Simulation summary

compound, space group, theory, volume [Å3/atom], expt.
Li2PtF6, P42/mnm, PET-MAD-S 1.6 (machine-learned potential), 11, "volume = 10.93 Å³/atom (150 K, diffraction)"
monoclinic Hg3Mg3SeS5, "Cm, monoclinic", PBE, 26, -
triclinic Os2Ru2GeSn3, "P1, triclinic", AM05, 16, -
trigonal ordered CdS0.75Te0.25, "P3m1, trigonal", PET-OMat-S (machine-learned potential), 29, -
SnGeBi2Sb2Te8, C2/m, PET-MAD-S 1.6 (machine-learned potential), 32, -
β-SrSi2, -, PBEsol, 22, volume = 22.63 Å³/atom (diffraction)
tetragonal ScThAs2, "P4/mmm, tetragonal", r2SCAN, 25, -
monoclinic Nb2TaNaK2O9, "Pm, monoclinic", PBEsol, 13, -
fcc Pd, -, LDA, 14, volume = 14.71 Å³/atom (diffraction)
trigonal CeOS, "P3m1, trigonal", MACE-MPA-0+D3(BJ) (machine-learned potential), 20, -
Zn2Cd2SSeTe2, Pmm2, MACE-MPA-0 (machine-learned potential), 29, -
hexagonal YSi2, -, PET-MAD-S 1.6 (machine-learned potential), 19, volume = 17.71 Å³/atom (diffraction)